crystal  symmetry  case  functional  remark  average volume per atom [Å^3/atom]  expt.
hexagonal lutetium sesquioxide  -  -  MACE-MPA-0 (machine-learned potential)  -  12.7  Lu2O3 (I213): volume = 13.94 Å³/atom (diffraction)
lithium niobate-type magnesium titanium trioxide  -  -  rigid-ion Morse (force field)  -  10.3  MgTiO3 (R-3): volume = 10.25 Å³/atom (diffraction)
NbMoRu2Co2  P-3m1  2 + 2 superlattice  DFT (PBEsol)  -  13.1  -
ordered Mo0.5W0.5  P4/nmm  4/4 superlattice  OFR2  -  15.6  -
Pt2FeV  P4/mmm  -  DFT-LDA  doubtful  13.1  -
CaPd2Al  Pmmn  -  DFT (PBEsol)  -  19.6  -
Sn2NiCdN4  P2221  2/2 superlattice  SevenNet-l3i5 (machine-learned potential)  -  14.7  -
calcium dioxide  I4/mmm  -  MACE-MPA-0 (machine-learned potential)  -  12.8  -
InScTeSe  Pm  1/1 superlattice  r2SCAN meta-GGA  -  26.6  -
ordered Mo0.5W0.5Pt2  Pmmm  1/1 superlattice  PET-MAD-S 1.6 (machine-learned potential)  -  15.2  -
Ti3Pd  Pm-3n  -  EAM (force field)  -  17.6  -
Nb2KRbO6  Amm2  2/2 superlattice  r2SCAN meta-GGA  -  13.4  -